First-principles data

Task: estimate the PET-OMat-S (machine-learned potential) result for trigonal yttrium scandium nitride YSc₂N₃ (P-3m1).
Answer: average volume per atom 12.6 Å³ per atom

Task: estimate the HSE03 result for orthorhombic Sn₂GeSiO₈ (Cmm2).
Answer: calculated smallest direct gap 2.728 eV

Q: What does r²SCAN give for tetragonal ordered Na₀.₈Li₀.₂H (I4/mmm)?
A: The E_form is -0.29 eV atom⁻¹.

Task: estimate the optB88-vdW result for rhombohedral ordered Mg₀.₅Zn₀.₅O (R-3m) (uniaxial [0001] strain of +4.5%).
Answer: average volume per atom 10.1 Å³ per atom

Q: What does PBEsol give for Cu2AuIn2 (P3m1)?
A: The average volume per atom is 17.5 Å³ per atom.

In the lab, RuAs2 (Pnnm) shows a volume of 16.61 Å³/atom (diffraction).
Q: What does r2SCAN+rVV10 give for marcasite-type ruthenium diarsenide (Pnnm)?
A: The average volume per atom is 16.7 Å³ per atom.

Q: What does PET-MAD-S 1.6 (machine-learned potential) give for TaW6 (I4/mmm)?
A: The compression modulus is 219 GPa.

Q: What does PBEsol give for a free-standing 2D crystal of TaTiS₂Se₂?
A: The E_vac − EF is 5.69 eV.

In the lab, unstrained CdAs2 (tetragonal, I4122) shows a band gap of 1.0 eV.
Q: What does PBEsol give for tetragonal CdAs₂ (cadmium diarsenide) (I4₁22) ((001) in-plane biaxial strain of +3%) (remark: doubtful: the gap is so narrow that the bands may be crossed or inverted)?
A: The calculated band gap is 0.08 eV.

Q: What does r2SCAN+rVV10 give for orthorhombic cobalt copper antimonide CoCuSb₆ (Pmn2₁) (uniaxial [010] strain of +1.5%)?
A: The density of states N(E) averaged over approximately EF ± 0.4 eV is 0.474 states/eV per atom.

Task: estimate the r²SCAN result for cubic lithium osmium calcium oxide LiOsCa₂O₆ (Fm-3m).
Answer: average volume per atom 11.1 Å³ per atom

Task: estimate the HSE06@PBE result for trigonal AlB₅N₆ (P31m).
Answer: calculated band gap 6.53 eV

Q: What does revPBE+D3(BJ) give for cubic calcium barium oxide Ca₃BaO (Pm-3m)?
A: The softest optical mode frequency at q = 0 (negative if unstable) is -144.4 cm⁻¹.

Q: What does PET-OMAD-S (machine-learned potential) give for hexagonal ordered ZnS₀.₅Se₀.₅ (P6₃mc)?
A: The E_form is -0.74 eV atom⁻¹.

Task: estimate the HSE06 result for NaBiZr2O6 (P4/mmm).
Answer: calculated smallest direct gap 3.843 eV

Q: What does PBEsol give for monoclinic Sn₃SeTe₂ (C2/m) (uniaxial [010] strain of -0.8%)?
A: The E(ε) − E(0) is 0.320 meV atom⁻¹ and the uniaxial stress (tension positive) is -0.428 GPa.

In the lab, PdTe2 (P-3m1) shows a volume of 23.90 Å³/atom (113 K, diffraction).
Task: estimate the PBE result for cubic PdTe₂ (palladium ditelluride) (Pa-3).
Answer: average volume per atom 24.8 Å³ per atom

Q: What does PET-OMAD-S (machine-learned potential) give for Tl9Sb2AsS9 (P3m1) (+3% biaxial strain in the (11-20) plane, other dimensions held)?
A: The E(ε) − E(0) is 6.480 meV atom⁻¹ and the mean in-plane stress (negative in compression) is 1.172 GPa.

Q: What does r²SCAN give for trigonal InBNSb (P3m1) (under biaxial strain of +1.5% in the (11-20) plane, other dimensions fixed)?
A: The DOS at EF is 0.149 states/eV per atom.

As measured, Rh (Fm-3m) has a volume of 13.75 Å³/atom (diffraction).
Q: What does PBEsol give for cubic Rh (rhodium) (Fm-3m)?
A: The average volume per atom is 13.5 Å³ per atom.

Q: What does r²SCAN give for orthorhombic hafnium zirconium titanium oxide HfZrTi₂O₈ (Cmm2) (uniaxial [100] strain of +0.5%) (remark: without LO-TO splitting)?
A: The highest Γ-point phonon frequency is 797 cm⁻¹.

Task: estimate the LAK result for orthorhombic ordered Hf₀.₇₅Ti₀.₂₅O₂ (C222).
Answer: E_form -3.80 eV atom⁻¹

Experiment gives unstrained NaF (Fm-3m) a volume of 12.44 Å³/atom (303 K, diffraction).
Q: What does PET-OMat-S+D3(BJ) (machine-learned potential) give for B1 sodium fluoride ((111) in-plane biaxial strain of -1%)?
A: The average volume per atom is 12.2 Å³ per atom.

Task: estimate the LAK result for In3Cu3Sb2 (Pmm2) (remark: doubtful: it includes the strain energy of another functional's geometry).
Answer: E_form 0.22 eV atom⁻¹

When unstrained BiSe (P-3m1) is measured, a = 5.99 Å (298 K). When unstrained BiSe (hexagonal, P-3m1) is measured, the density is 8.4 g/cm³.
Q: What does PBE+D3(BJ) give for nevskite (bismuth monoselenide) ((0001) in-plane biaxial strain of -2.4%)?
A: The lattice parameter a is 4.119 Å, the lattice parameter c is 23.27 Å, the theoretical density is 8.392 g/cm³, the nearest-neighbor distance averaged over all atoms is 2.916 Å, the shortest Bi nearest-neighbour distance is 2.849 Å and the longest Bi bond length in the first coordination shell is 3.417 Å.

Task: estimate the RPBE result for cubic Ru-Ni-Sn compound RuNi₂Sn (Fm-3m).
Answer: average volume per atom 14.3 Å³ per atom

In the lab, Ni3Ge (Pm-3m) shows a formation enthalpy of -117 kJ/mol, or -0.303 eV/atom.
Task: estimate the LDA result for L12 Ni₃Ge.
Answer: E_form -0.36 eV atom⁻¹

Task: estimate the PBEsol+U result for tetragonal lead calcium titanium oxide PbCaTi₂O₆ (P4/mmm).
Answer: calculated smallest direct gap 2.001 eV

Q: What does GLLB-SC give for YScIn2N4 (Fmmm) (+3% uniaxial strain along [010])?
A: The electron effective mass is 0.21 mₑ.

Q: What does PBE give for tetragonal Al₃As₂Sb (I-4m2)?
A: The average volume per atom is 25.6 Å³ per atom.

Task: estimate the HSE06@PBE result for a free-standing 2D crystal of bismuth indium selenide BiInSe₃ (uniaxially strained in-plane by +3.6%, normal to a shortest lattice vector, remaining dimensions unchanged).
Answer: ionization energy 6.15 eV

Task: estimate the PBE+D3(BJ) result for tetragonal indium gallium aluminum antimonide In₂GaAlSb₄ (P-4m2).
Answer: E_form -0.06 eV atom⁻¹